Calculations on InGaAl₂N₄ (I4̄) with PBEsol yield a unit-cell parameter a of 4.564 Å, a unit-cell parameter c of 9.056 Å, a ρ_calc of 5.186 g/cc, an average nearest-neighbor distance of 1.934 Å, a shortest In–neighbor distance in the first coordination shell of 2.132 Å and a d_max from In to its first coordination shell of 2.132 Å. Calculations on Ag2CrF6 (P-3m1) with PBE+U yield a unit-cell parameter a of 9.826 Å and a unit-cell parameter c of 4.763 Å. With PBE+D3(BJ), we obtain for W₃NbS₈ (P6̄m2) (+3% biaxial strain parallel to (0001)) a unit-cell parameter a of 3.284 Å, a unit-cell parameter c of 23.89 Å, a ρ_calc of 6.707 g/cc, an average nearest-neighbor distance of 2.442 Å, a shortest W–neighbor distance in the first coordination shell of 2.435 Å and a d_max from W to its first coordination shell of 2.436 Å. With PBE, we obtain for NbFe6Ge6 (P6/mmm) a unit-cell parameter a of 5.031 Å, a unit-cell parameter c of 8.096 Å, a ρ_calc of 8.082 g/cc and an average nearest-neighbor distance of 2.526 Å. As measured, it has a = 5.013, c = 8.019 Å (300 K, powder neutron diffraction).